Calculated properties

tetragonal ordered Zr0.25Ti0.75O2 (No. 115), -1.5% uniaxial deformation along [110]
functional: GFN1-xTB (tight binding)
strain energy E_s: 1.136 meV/atom
uniaxial normal stress (compression negative): -2.230 GPa

orthorhombic PbPdO2 (lead palladium oxide) (No. 74)
functional: DFT-r2SCAN
N(E) within ~0.4 eV of E_F: 0.055 states/eV per atom

TaVMoC2 (R3m), +4.5% uniaxial strain along [1-100], other dimensions held
functional: DFT-r2SCAN
average nearest-neighbor distance: 2.125 angstrom
minimum first-shell coordination distance d_min of V: 2.149 angstrom
maximum distance from V to its first-shell neighbors: 2.216 angstrom

orthorhombic ordered Sc0.75In0.25N (No. 65), +2.4% equibiaxial strain in (001), other strain components zero
functional: DFT-PBEsol
electron effective mass: 0.28 mₑ

rhombohedral ordered Sn0.125Ge0.125Si0.75 (No. 160), pressure: 2 GPa
functional: DFT-PBE
relative change in volume ΔV/V_0: -2.480 %

CrVSb2 (P-3m1)
functional: PET-OMat-S (machine-learned potential)
cell volume per atom: 21 Å^3/atom

orthorhombic PbSnSSe (No. 38)
functional: HSE06@PBE
calculated minimum vertical band gap: 1.126 eV

tetragonal Pd3Ni4Ge4Si (No. 107)
functional: DFT-PBEsol
N(E) within ~0.4 eV of E_F: 0.416 states/eV per atom

Li2TaNbO6 (P4/mmm)
functional: HSE06@PBE
calculated minimum vertical band gap: 3.949 eV

W3MoO12 (P4mm)
functional: vdW-DF-C09
ΔH_f: -2.3 eV per atom

hexagonal K2Te (dipotassium telluride) (No. 194)
functional: DFT (LDA)
cell volume per atom: 34 Å^3/atom
expt.: K2Te (Fm-3m): volume = 45.15 Å³/atom (diffraction)

hexagonal AlBN2 (No. 187)
functional: PBE+D3
cell volume per atom: 12 Å^3/atom